Simulation summary

Task: estimate the GLLB-SC result for monoclinic LiYO2 in P21/c (-2.4% biaxial strain in the (001) plane).
Answer: electron band mass 0.54 m0

Task: estimate the MACE-MPA-0 (machine-learned potential) result for MgSnO2 in P21/m (+0.5% uniaxial strain along [010]).
Answer: V/N 16.6 Å3/atom

Q: What does HSEsol give for GeBi2Sb2Te7 in P3m1 (remark: doubtful: the step to a band edge, which was taken from another method's bands, may not hold here)?
A: The computed minimum direct energy gap is 0.487 eV.

Task: estimate the DFT (PBEsol) result for ordered InP0.25As0.75 in P-43m (+0.8% uniaxial strain along [111]).
Answer: V/N 27.6 Å3/atom

Task: estimate the DFT (PBE) result for BaPbTi2O6 in Fm-3m.
Answer: ρ 6.949 g/cm3, average nearest-neighbour interatomic distance 2.166 Å, cell parameter a 8.003 Å and avg. NN distance at the Pb site (12 neighbors) 2.829 Å

Q: What does DFT (PBE) give for MgS in P63mc?
A: The V/N is 23.1 Å3/atom.
Experimentally, MgS (Fm-3m) has a volume of 17.61 Å³/atom (diffraction).

Q: What does PBE+U give for Mn2SnO5 in Cmcm?
A: The formation energy is -1.95 eV/atom.

Task: estimate the DFT (PBEsol) result for a 2D sheet of BiSbSeTe2 (+3% uniaxial strain along a shortest lattice vector).
Answer: E_strained − E_unstrained 5.098 meV per atom and uniaxial stress (tension positive) 1.747 N/m

Task: estimate the DFT-LDA result for GeSnCl4 in C2/m (remark: doubtful).
Answer: directionally averaged hole effective mass (harmonic mean) 1.483 m0

Task: estimate the PET-OMat-S (machine-learned potential) result for CdCo4O5 in I-4m2.
Answer: modulus of rigidity (Hill average) 26.95 GPa, E_VRH 75.07 GPa, elastic modulus C11 177.3 GPa, elastic modulus C12 76.72 GPa, elastic modulus C13 108.7 GPa and elastic modulus C33 119.4 GPa

Q: What does DFT (PBEsol) give for GeMoCSn in Pmm2?
A: The density of states within about 0.2 eV of the Fermi energy is 0.503 states/eV per atom and the mean Fermi speed is 4.732 10⁵ m/s.

Q: What does DFT (PBE) give for ScFeGe in P-62m (no spin)?
A: The cell parameter a is 6.728 Å, the lattice parameter c is 3.519 Å, the ρ is 6.264 g/cm3 and the average nearest-neighbour interatomic distance is 2.549 Å.
Measurements on ScFeGe (P-62m) find a = 6.547 Å.

Q: What does DFT (PBE) give for a 2D sheet of ScAsSe2Te (on the lattice of ScSbSe2Te) (remark: doubtful)?
A: The E_vac − E_VBM is 5.18 eV.

Task: estimate the DFT (PBEsol) result for In2GaAs3 in I-4m2 (-1.5% biaxial strain in the (001) plane).
Answer: cell parameter a 4.141 Å, lattice parameter c 18.16 Å, ρ 5.590 g/cm3, average nearest-neighbour interatomic distance 2.542 Å, shortest As–neighbor distance in the first coordination shell 2.478 Å and longest center-to-vertex distance in the As coordination polyhedron 2.614 Å

Task: estimate the DFT-LDA result for hcp Mg.
Answer: density of states within about 0.2 eV of the Fermi energy 0.410 states/eV per atom, free-carrier plasma energy averaged over all directions 7.906 eV, unscreened plasma energy in the basal plane 7.654 eV, unscreened plasma frequency along c 8.388 eV, direction-averaged ρλ 9.321 10⁻¹⁶ Ω m² and in-plane ρλ product 9.692 10⁻¹⁶ Ω m²

Task: estimate the DFT (PBE) result for 4H-Ge (at 6 GPa).
Answer: cell parameter a 3.960 Å, lattice parameter c 12.99 Å, ρ 5.470 g/cm3, average nearest-neighbour interatomic distance 2.425 Å, shortest Ge–neighbor distance in the first coordination shell 2.423 Å and longest center-to-vertex distance in the Ge coordination polyhedron 2.444 Å
Measurements on Ge (4-layer polytype, P63/mmc) at ambient pressure find a = 3.99, c = 13.107 Å (powder X-ray diffraction refinement). Measurements on Ge (Fd-3m) at ambient pressure find a density of 5.36 g/cm³ (298 K).